Benchmark for PbCo2(HPO4)(PO4)(OH)·H2O (P21/m)

Volume: calculated: r2SCAN+U 10.08 Å³/atom | measured: 10.02 Å³/atom (296 K, diffraction)